{"formula": "delafossite CuInO₂", "case": "[0001] axis strained by -3%, remaining dimensions unchanged", "xc": "r2SCAN", "frequency of the lowest Γ-point optical mode (negative values denote imaginary frequencies) [cm⁻¹]": 119.0}
{"formula": "GeBi₄Te₇", "sg": "P3̄m1", "xc": "r2SCAN", "theoretical band gap E_g [eV]": 0.62, "experimental value": "band gap = 0.17 eV (layered, alternating Bi2Te3 quintuple and GeBi2Te4 septuple layers, PbBi4Te7 type, single crystal, 23 K, ARPES)"}
{"formula": "Hf₃ZrO₈", "sg": "Amm2", "case": "-0.8% (001) biaxial strain", "xc": "HSE06@PBE", "theoretical band gap E_g [eV]": 6.42}
{"formula": "MnFeNi₂", "sg": "Pmm2", "case": "uniaxially strained by -3.6% along [100]", "xc": "PBEsol", "remark": "doubtful", "DOS within ~0.4 eV of E_F [states/eV per atom]": 1.197, "spin polarization near the Fermi level [%]": 2.31, "maximum local spin moment [μB]": 2.337, "E_strain [meV/atom]": 12.85, "uniaxial tensile stress (negative in compression) [GPa]": -12.87}
{"formula": "Li₂BiNbS₆", "sg": "R3", "xc": "PBE", "D_calc [g/cm³]": 3.989, "avg. NN distance r_NN [Å]": 2.460, "lattice parameter a [Å]": 6.402, "lattice parameter c [Å]": 17.88, "average distance from the Bi site to its 6 nearest neighbors [Å]": 2.789}
{"formula": "TiCuBi", "sg": "P6₃/mmc", "xc": "PBE", "DOS within ~0.2 eV of E_F [states/eV per atom]": 0.868, "spin polarization near the Fermi level [%]": 15.80, "maximum local spin moment [μB]": 0.742}
{"formula": "Zn₂Ga₃AlO₈", "sg": "R3̄m", "case": "-1.5% (0001) biaxial strain", "xc": "HSE06@PBE", "theoretical E_g^dir [eV]": 4.876}
{"formula": "TaWN2", "sg": "Pmm2", "case": "-3% biaxial strain in the (100) plane", "xc": "LDA", "DOS within ~0.2 eV of E_F [states/eV per atom]": 0.397, "average band velocity magnitude at E_F [10⁵ m/s]": 5.514}
{"formula": "AgPd₂CrO₄", "sg": "C2/c", "xc": "PBE+U", "net magnetization [μB/atom]": 0.13}
{"formula": "Zr₃Mo₂N₅", "sg": "R3̄m", "case": "under an applied pressure of 6 GPa", "xc": "r2SCAN", "DOS within ~0.2 eV of E_F [states/eV per atom]": 0.456}
{"formula": "SbVBr₈", "sg": "P2", "xc": "SevenNet-l3i5+D3(BJ) (machine-learned potential)", "remark": "without LO-TO splitting", "top zone-centre optical mode [cm⁻¹]": 328}
{"formula": "Pt₅Pd₃Si₈", "sg": "Pm", "case": "uniaxially strained by +2% along [001]", "xc": "PBEsol", "cell volume per atom [Å^3/atom]": 14.9}
{"formula": "YAlO3", "sg": "R3", "xc": "PBE", "average electron effective mass [mₑ]": 0.53}
{"formula": "InSbTe₃", "case": "nanosheet", "xc": "PBE", "avg. NN distance r_NN [Å]": 2.994, "thickness between the outermost atoms [Å]": 7.303, "lattice parameter a [Å]": 4.291, "b-axis lattice constant [Å]": 7.422, "average distance from the In site to its 6 nearest neighbors [Å]": 3.062}
{"formula": "CuSnO₂", "sg": "P4mm", "case": "uniaxially strained by -3% along [100]", "xc": "LDA", "theoretical band gap E_g [eV]": 0.00}
{"formula": "WSiC₂", "sg": "P6₃mc", "xc": "PET-OMat-S (machine-learned potential)", "cell volume per atom [Å^3/atom]": 11.7}